AgCuO$_2$ (Pmmm) by GGA-PBEsol -> V/N 12.5 A^3/atom; vs experimental value: AgCuO2 (R-3m): volume 12.39 Å³/atom (diffraction)
AlB$_7$N$_8$ (P3m1), +0.5% biaxial strain parallel to (0001) by HSE06 hybrid DFT -> calculated direct band gap 6.322 eV
LaAgCdSb$_2$ (P3m1), shear strain of +1.5% between the [11$\bar{2}$0] and [1$\bar{1}$00] directions by r2SCAN meta-GGA -> lowest zone-center optical phonon frequency (negative if imaginary) 42.31 cm^-1
ZrPd$_2$Mg (Fm$\bar{3}$m) by PET-OMat-S (machine-learned potential) -> enthalpy of formation -0.70 eV atom⁻¹
AlCo2Ni (P4/mmm) by r2SCAN-L -> enthalpy of formation -0.27 eV atom⁻¹
FePTe (P2$_1$/c) by r2SCAN meta-GGA (remark: without LO-TO splitting) -> highest phonon wavenumber at q = 0 (without LO–TO splitting) 424 cm^-1
Zr$_2$RuSi$_2$ (P4/mbm) by GGA-PBEsol -> density of states within about 0.2 eV of the Fermi energy 0.371 states/eV per atom, Hill-averaged shear modulus G$_H$ 93.49 GPa, E$_{VRH}$ 239.3 GPa, elastic modulus C$_{11}$ 269.7 GPa, elastic modulus C$_{12}$ 175.8 GPa, elastic modulus C$_{13}$ 121.3 GPa
In3NAs2 (P3m1), +1.5% uniaxial strain along [0001] by SevenNet-0 (machine-learned potential) -> V/N 24.8 A^3/atom
Cu$_5$InP (P4/mmm) by r2SCAN+rVV10 -> enthalpy of formation -0.04 eV atom⁻¹
Cd$_3$In$_2$GaBi$_3$S$_3$ (Cm) by GGA-PBEsol -> enthalpy of formation -0.22 eV atom⁻¹
TaAu$_2$ (P6/mmm) by r2SCAN meta-GGA -> V/N 17.1 A^3/atom
Ta$_3$W (Fm$\bar{3}$m), with the lattice vectors of V$_3$W by SOGGA -> density of states within about 0.2 eV of the Fermi energy 0.736 states/eV per atom, average electron speed at the Fermi level 8.254 10⁵ m/s
SrPtZn (P-6m2) by r2SCAN+SOC -> density of states within about 0.2 eV of the Fermi energy 0.388 states/eV per atom
YZrPd$_2$ (Amm2) by HISS -> density of states within about 0.2 eV of the Fermi energy 0.467 states/eV per atom, average electron speed at the Fermi level 4.813 10⁵ m/s
InAl$_2$PAs$_2$ (I$\bar{4}$m2), pressure: 2 GPa by r2SCAN meta-GGA -> relative volume change -2.515 %
HfTi2Pt4P4 (I-42m) by BEEF-vdW -> calculated electronic band gap 0.75 eV